Simulation summary

Ge2STe (Cm, no. 8) ([100] axis strained uniaxially by +1.2%) was studied in GGA-PBE, where its V/N equals 25.0 Å3/atom. sulvanite Cu3NbS4 ([001] axis strained uniaxially by -1%) was studied in MACE-MPA-0 (machine-learned potential), where its V/N equals 21.2 Å3/atom. When unstrained Cu3NbS4 (P-43m) is measured, the volume is 20.80 Å³/atom (294 K, diffraction). GePt2SiTi2 (P-4m2, no. 115) ([100] axis strained uniaxially by -3.6%) was studied in r²SCAN, where its V/N equals 17.0 Å3/atom. Within GGA-PBE, BaMgCd2O4 (P4/mmm) is found to have a V/N of 16.0 Å3/atom. Bi2LaLi (P4/nmm, no. 129) ([110] axis strained uniaxially by +0.75%) was studied in GGA-PBEsol, where its V/N equals 27.3 Å3/atom. NSeTa (P21/c, no. 14) was studied in DFT-LDA, where its V/N equals 14.1 Å3/atom. Within PET-OMAD-S (machine-learned potential), PdAuSn8 (C222) (+3% biaxial strain in the (100) plane) is found to have a V/N of 24.9 Å3/atom. Within RPBE, AlGa2InN3P (Pm, no. 6) (-2% (001) biaxial strain) is found to have a V/N of 14.6 Å3/atom. Within PET-OMat-S (machine-learned potential), Si4Ge3C (P-43m) (+1% biaxial strain in the (111) plane) is found to have a V/N of 18.7 Å3/atom. AsCaIMg (Pmm2, no. 25) was studied in AM05, where its V/N equals 36.4 Å3/atom. Within GGA-PBEsol, HfO8Ti2W (Imm2, no. 44) ([010] axis strained uniaxially by -2.4%) is found to have a V/N of 11.0 Å3/atom. YPtSb (F-43m) was studied in r²SCAN, where its V/N equals 23.8 Å3/atom. Experiment gives it a volume of 23.05 Å³/atom (diffraction). Within GGA-PBE, RuCoPdNi (Pmmm) is found to have a V/N of 13.0 Å3/atom. Within GGA-PBE, Ag2TiWO6 (R3) is found to have a V/N of 12.0 Å3/atom. Within SevenNet-l3i5+D3(BJ) (machine-learned potential), Al2InN4Sc (Pm, no. 6) (+0.5% (100) biaxial strain) is found to have a V/N of 12.5 Å3/atom. GaInS2 (R3m, no. 160) was studied in PBE+D3, where its V/N equals 24.2 Å3/atom.